Calculated properties

PBE0-D3(BJ)//ωB97X-D3(BJ) gives the pre-reactive complex for gas-phase ligand exchange between ScCl3 and Si2H6 to form ScHCl2 and SiH3SiH2Cl (multiplicity = 1) (remark: not checked against measurements) an enthalpy relative to the separated reactants at 298 K of -48.8 kJ mol⁻¹. In the lab, NiAl (CsCl structure (B2), Pm-3m) shows a work function of 4.81 eV ((110) face, photoemission low-energy cutoff). RPBE//rev-vdW-DF2 gives a nickel monoaluminide(100) slab (space group Pm-3m) (outer planes as cut: Al/Ni/Al/Ni at depths of 0.0/1.4/2.9/4.3 Å) (remark: not checked against measurements) a work function Φ of 3.90 eV. PBE0-D3(BJ)//ωB97X-D3(BJ) gives the gas-phase dissociation InH(OMe) → InH + OCH3 (remark: not checked against measurements) a BDE at 0 K of 1.73 eV. DD-PBE0 predicts that interstitial F in amorphous In-Ga-Zn oxide (In:Ga:Zn = 2:3:1) (at a site where it rests at charge -1 as a fluoride ion, with F bonded to Ga at 2.08 Å, In at 2.12 Å, Fermi level at the conduction band minimum, against ½F2) (remark: a learned potential made the glass; not checked against measurements; one site in one model) has a formation energy in charge state -1 of -3.98 eV. HSE06 + Boltzmann transport with a constant mean free path predicts that CaCu4P2 (space group P42/mnm) (crystal structure from r2SCAN) (remark: the same calculation in r2SCAN missed its lab check; so anisotropic that a polycrystal's value can lie far from the mean) has an effective carrier density derived from the magnitude of the averaged Hall coefficient at 295 K of 1.76 ×10²² cm⁻³ and a ratio of Hall mobility to mean free path (in nm) at 295 K of 0.965 cm2/V·s. RPBE-D3(0) on r2SCAN+rVV10 geometries gives one H atom on unsupported pristine single-layer graphene (as landed) a total magnetic moment of 1 μB. HSE06 on r2SCAN geometries gives an O atom (bonded to 3 In and 1 Ga; to 3 In without the defect; 2.74 Å from the defect) at interstitial H (charge -1; as H on metal; nearest metals Zn at 1.6 Å, In at 1.8 Å, In at 3.4 Å, In at 3.4 Å and Zn at 3.4 Å) in a-InGaZnO4 (cooling rate 3 K/ps) (remark: such values missed their lab check; a learned potential made the glass; usually not the lowest form at this charge; includes a lasting rearrangement of the glass) an electric quadrupole coupling constant C_Q of the O-17 nucleus of 2.41 MHz. PBEsol ΔSCF on r2SCAN+rVV10 geometries predicts that a Si atom (bonded to 3 H and Si) of intact adsorbed Si2H6 on hydroxylated monoclinic HfO2(-111), with 2.3 terminal OH and 2.3 bridging OH per nm² (coverage 0.76 per nm²) (remark: not checked against measurements) has a Si 2p3/2 core-electron binding energy shift (ΔCEBE) relative to Si bound to 3 H and Si in an isolated Si2H6 molecule of -1.88 eV. r2SCAN+rVV10 gives scandium-doped ZrO2, monoclinic P21/c polymorph, 6.25% cation-site substitution, 1.56% of O sites vacant as compensation (in-plane lattice fixed to the polar phase's (001) plane at 0% biaxial strain, most stable orientation of this phase, one Zr30Sc2O63 special quasirandom structure) (remark: not checked against measurements) a shortest cell edge in the pseudocubic setting of 5.060 angstrom, an intermediate-length cell edge in the pseudocubic setting of 5.260 angstrom and a pseudocubic long-axis length of 5.286 angstrom. LAK on r2SCAN geometries predicts that an O atom (bonded to 2 In and 1 Ga at 1.87 to 2.15 Å) in non-crystalline In–Ga–Zn oxide with [In]:[Ga]:[Zn] = 2:2:1 (undefected host, quenched structure no. 8) (remark: such values missed their lab check; a learned potential made the glass) has an electric quadrupole coupling constant C_Q of the O-17 nucleus of 4.53 MHz. r2SCAN+rVV10 gives single-layer In2S3 with an α-In2Se3-type structure (with -4% biaxial strain applied, after relaxing an initially polar structure, 4-fold metal sites below 6-fold metal sites) (remark: not checked against measurements; another form is lower than the polar one) a shortest In-S bond distance (In coordination number 4) of 2.38 angstrom, a max d(In-S) for CN(In) = 4 of 2.48 angstrom, a shortest In-S bond distance (In coordination number 6) of 2.50 angstrom and a max d(In-S) for CN(In) = 6 of 2.72 angstrom. B2GP-PLYP-D3(BJ)//ωB97X-D3(BJ) gives BCl2(OSiH3) → BCl(OSiH3) + Cl (gas phase) (remark: not checked against measurements) a BDE at 0 K of 5.05 eV. HSE06 gives wurtzite-structure AlN containing 25 at.% magnesium and 25 at.% silicon relative to total cations (zero stress, single Al24Mg12Si12N48 SQS, monodomain state) (remark: not checked against measurements) an e33 of 1.48 C/m², an e31 of -0.55 C/m², an e15 of -0.29 C/m² and a piezoelectric modulus e31,f of a laterally clamped film of -1.02 C/m². r2SCAN on r2SCAN+rVV10 geometries gives a C atom (in C4H10Al; bonded to 2 H, C and Al; one of 2 alike) of the adsorbed product of the step Si-H* + AlEt3 → Si-AlEt2* + C2H6 on H-terminated Si(100)-(2×1) (one H per dimer atom) (coverage = 0.85/nm2) (remark: the product may have lower forms) an atoms-in-molecules (AIM) charge on C in the ground state of -0.67 e, a Bader charge of C with the core hole (hole charge included) of -1.36 e and an increase in the adsorbate's Bader electron population with the core hole (an overestimate of the charge transfer) of 0.21. r²SCAN gives Cu(111) under a methylated silica monolayer that faces it with 4 Si–H groups per Si8O12 cell (a model of a low-k dielectric) (remark: not checked against measurements; an idealized interface) an interfacial adhesion energy of 0.071 J m-2. harmonic transition-state theory on optB88-vdW//rev-vdW-DF2 gives the reaction Al(CH3)(Cp)* → Al(Cp)* + CH3* on Al/Co-terminated CoAl(110) (remark: the same calculation in rev-vdW-DF2 missed its lab check on barriers) a log10 of the forward rate coefficient in s⁻¹ at 200 °C of 0.3, a log10 of the forward rate coefficient in s⁻¹ at 300 °C of 2.3, a log10 of the forward rate coefficient in s⁻¹ at 400 °C of 3.7 and a lg(k_rev/s⁻¹) at 300 °C, site-normalised, unit coverages of 3.3. rev-vdW-DF2 gives the reaction Mo(PhEt)2* → Mo(cyclo[C(CHCH3)CHCHCHCHCH])(PhEt)* + H* on Mo(110) precovered with 9.1 NH per nm² (1.75 nm² cell, PhEt: ethylbenzene) (remark: this method missed its lab check on clean surfaces' barriers; the layer rearranges into a higher form than its reference, and a lower one may exist; any barrier to entering the layer is left out) an energy of the activated complex relative to the reactant in the gas phase of -0.37 eV. transition-state theory on ωB97M-V//r2SCAN+rVV10 gives bis(2,4-dimethylpentadienyl)ruthenium adsorbed on a full inhibitor layer of acetic acid (bound by AcOH + OH* → C2H3O2* + H2O; 3.4 per nm²) on a-SiO2 with a surface OH coverage of 4.1 per nm² (1.45 nm² supercell) (remark: not checked against measurements; one patch of a glass that a learned potential made; the slab has a lower form; with estimated vibrations) an Arrhenius desorption activation energy of the intact molecule at 250 °C of 0.76 eV, a log10(k_des/s⁻¹) for molecular desorption at 150 °C of 9.9, a log10(k_des/s⁻¹) for molecular desorption at 250 °C of 11.7 and a log10(k_des/s⁻¹) for molecular desorption at 350 °C of 12.8. rev-vdW-DF2 gives Ru(EtCp)(dmpd) adsorbed on Ru(0001) (dmpd: 2,4-dimethylpentadienyl) (remark: this method missed its lab check; an adsorbed state has a lower form, perhaps behind a barrier) an energy of adsorption (negative = exothermic) of -1.49 eV and a formation energy, ΔE_form, using solid Ru, CH4 gas and H2 gas as references of 12.64 eV. rev-vdW-DF2 predicts that the reaction CH2NH* → CH2* + NH* on Mo/Si-terminated tetragonal MoSi2(110) (remark: this method missed its lab check) has an energy barrier for the surface reaction from the adsorbed initial state of 1.39 eV and an energy of the activated complex relative to the reactant in the gas phase of -0.77 eV. r2SCAN+rVV10 predicts that a rearranged form of bare C54-TiSi2(001), after adsorbing 23.0 H per nm² (1.57 nm² surface cell) (remark: a rebuilt layer, which a real surface needn't reach) has a mean QTAIM (Bader) atomic charge in the starting surface, surface Ti subsequently bonded to 1 added H of 1.26 e, an avg. Bader partial charge, surface Ti carrying 1 added H, after modification of 1.31 e, an avg. length of intact Ti–Si/Ti–Ti back bonds, before modification, surface Ti binding 1 added H of 2.690 angstrom and an avg. length of intact Ti–Si/Ti–Ti back bonds, after modification, surface Ti with 1 added H of 2.712 angstrom. r2SCAN+rVV10 predicts that substitutional yttrium on the molybdenum site in molybdenite (molybdenum disulphide) (space group P63/mmc) (remark: this charge state isn't settled) has an yttrium Bader net charge at a total defect charge of -1 of 1.74 e. HSE06 ΔSCF on r2SCAN geometries predicts that the metal atom (of those within 4 Å) whose 1s level changes most at an O vacancy (charge +2) in amorphous In-Ga-Zn oxide (In:Ga:Zn = 1:1:2) (remark: not checked against measurements; a learned potential made the glass; some sites include a lasting rearrangement of the glass) has an intersite spread in the chemical shift of the Zn 2p photoelectron binding energy (1σ, restricted to the 9 sites where that atom is Zn) of 0.17 eV. PBEsol (partly with r2SCAN force constants) + T-matrix and Boltzmann transport predicts that substitutional platinum on the aluminum site in wurtzite aluminum nitride (space group P63mc) (neutral defect with 3 unpaired electrons, concentration 1 × 10²⁰ cm⁻³) (remark: the same calculation in r2SCAN missed its lab check; leaves out scattering by the defect's spin or reorientation) has a mean phonon-defect scattering rate τ⁻¹ at a frequency of 2 THz of 970 ns⁻¹, a mean phonon-defect scattering rate τ⁻¹ at a frequency of 3 THz of 38 ns⁻¹, a mean phonon-defect scattering rate τ⁻¹ at a frequency of 4 THz of 30 ns⁻¹, a mean phonon-defect scattering rate τ⁻¹ at a frequency of 6 THz of 55 ns⁻¹, a mean phonon-defect scattering rate τ⁻¹ at a frequency of 8 THz of 97 ns⁻¹ and a mean phonon-defect scattering rate τ⁻¹ at a frequency of 12 THz of 110 ns⁻¹.